Q: What does LDA give for C6H7N3OS (P2_1/c, monoclinic) (pressurized to 4 GPa)?
A: The volume is 8.2 Å³ per atom.
As measured, C6H7N3OS (P21/c) at ambient pressure has a volume of 10.95 Å³/atom (293 K, diffraction).

Q: What does SevenNet-0 (machine-learned potential) give for IrNiPt (P3m1, trigonal)?
A: The shear modulus (Hill average) is 66.08 GPa, the Young's modulus (Hill average) is 183.0 GPa, the elastic constant C11 is 398.1 GPa, the elastic constant C12 is 249.6 GPa, the elastic constant C13 is 180.4 GPa and the elastic constant C33 is 371.5 GPa.

Q: What does rVV10 give for C7H5Br2NO2 (P-1, triclinic) (pressurized to 2 GPa) (remark: doubtful)?
A: The hole mass (harmonic mean over directions) is 2.543 m_e.

Q: What does PBEsol give for tetragonal yttrium niobate (I4_1/a, tetragonal)?
A: The volume is 12.1 Å³ per atom.
In the lab, YNbO4 (C2/c) shows a volume of 12.36 Å³/atom (diffraction).

Task: estimate the EV93 result for Nb2PdTa8 (C2/m, monoclinic) (under uniaxial strain of -1.6% in the [010] direction).
Answer: density of states within about 0.4 eV of the Fermi level 0.961 states/eV per atom

Task: estimate the BLYP result for rock-salt indium(III) arsenide (Fm-3m, cubic).
Answer: density of states within about 0.2 eV of the Fermi level 0.715 states/eV per atom and mean Fermi velocity 7.222 10⁵ m/s

Q: What does r²SCAN+D3(BJ) give for C20H16Br2 (P-1, triclinic) (pressurized to 6 GPa)?
A: The mean electron effective mass is 1.09 electron masses.

Task: estimate the PBE0 result for sodium manganese dioxide (P-1, triclinic) (lattice fixed to that of AgMnO2).
Answer: calculated band gap 2.09 eV

Task: estimate the DSH result for K2CuAuC4 (P4/mmm).
Answer: calculated band gap 4.07 eV

Task: estimate the HSE06 result for MoPdTe4 (Cm).
Answer: density of states within about 0.2 eV of the Fermi level 0.335 states/eV per atom

Task: estimate the v2-sregTM result for V5RuGe2 (P-4m2) (-2.4% uniaxial strain along [100]).
Answer: density of states within about 0.2 eV of the Fermi level 0.545 states/eV per atom

Task: estimate the HSE06 result for Nb11W (Immm, orthorhombic) (under uniaxial strain of -1.5% in the [010] direction).
Answer: calculated band gap 0.00 eV

Q: What does r2SCAN give for CaO6SnTi2 (P4mm, tetragonal)?
A: The formation energy is -2.91 eV per atom.

Task: estimate the r2SCAN result for MnSe4Ta2 (C2/m, monoclinic) (spin-parallel state).
Answer: volume 20.4 Å³ per atom

Task: estimate the r2SCAN result for Ga5Ni2RhRu2 (R-3m, rhombohedral) (under uniaxial strain of +1% in the [0001] direction).
Answer: reflectance at 589 nm 48.44 %, refractive index at 589 nm 2.710, extinction coefficient at 589 nm 2.694, refractive index at 193 nm 2.492 and extinction coefficient at 193 nm 2.197

Q: What does PBEsol give for CsNaMnH6 (F-43m)?
A: The largest spin moment on one atom is 3.050 μB, the magnetocrystalline anisotropy (positive for an easy axis) is 0.000 meV/atom, the magnetocrystalline anisotropy per volume (positive for an easy axis) is 0.000 MJ/m³ and the orbital moment of the most magnetic element is -0.003 μB.

Task: estimate the PBEsol+D3(BJ) result for BaSrSbCl (R3m).
Answer: volume 33.4 Å³ per atom

Q: What does rev-vdW-DF2 give for HfS6Zr2 (C2/m, monoclinic)?
A: The formation energy is -1.72 eV per atom.

Q: What does PET-MAD-S 1.6 (machine-learned potential) give for AlAuF5 (P4/n, tetragonal) (remark: doubtful: it includes the strain energy of another functional's geometry)?
A: The formation energy is -2.42 eV per atom.

Q: What does PBEsol+D3(BJ) give for a nanosheet of GeSe6Sn2 (isotropic in-plane strain of +0.5%)?
A: The ionization potential is 5.75 eV.

Task: estimate the PBEsol result for RhPd3 (Pmmm).
Answer: mean Fermi velocity 2.358 10⁵ m/s, spin polarisation near the Fermi level 1.33 % and energy relative to the Pmmn structure -51.09 meV/atom

Task: estimate the HSE06 result for Pb5Se4Te4Zn3 (Cm, monoclinic) (lattice fixed to that of Zn3Hg5Se4Te4).
Answer: calculated smallest direct gap 0.952 eV and median energy of the optical transitions 3.228 eV

Q: What does OFR2 give for Sr2PdAg (P4/mmm)?
A: The volume is 26.8 Å³ per atom.

Task: estimate the PBEsol+D3 result for ordered In0.25Al0.75P (P-4m2, tetragonal).
Answer: calculated smallest direct gap 1.464 eV

Q: What does rev-vdW-DF2 give for VSb3Te8 (R-3m)?
A: The density of states within about 0.4 eV of the Fermi level is 0.664 states/eV per atom, the spin polarisation near the Fermi level is 9.66 % and the largest spin moment on one atom is 1.399 μB.

Q: What does MACE-MPA-0 (machine-learned potential) give for Ag2Au2Ga (P4/mbm, tetragonal)?
A: The volume is 19.3 Å³ per atom.

Task: estimate the optPBE-vdW result for Cu6NiZn (P4/mmm, tetragonal).
Answer: density of states within about 0.2 eV of the Fermi level 0.370 states/eV per atom

Task: estimate the B1WC result for ordered Ge0.5Si0.5O2 (Cmmm, orthorhombic) (lattice fixed to that of SnSiO4).
Answer: calculated smallest direct gap 2.930 eV

Task: estimate the PBEsol result for Br5CuLi4 (R3m, rhombohedral) (under uniaxial strain of -1% in the [11-20] direction).
Answer: calculated smallest direct gap 1.596 eV

Task: estimate the PBEsol result for CoNi2Sn (P4/mmm).
Answer: volume 12.4 Å³ per atom

Q: What does WC give for Co4AuSn5 (P4/mmm) (remark: doubtful: it includes the strain energy of another functional's geometry)?
A: The formation energy is 0.10 eV per atom.

Q: What does r2SCAN give for Sn3Zn4SeTe6 (C2/m)?
A: The volume is 26.7 Å³ per atom.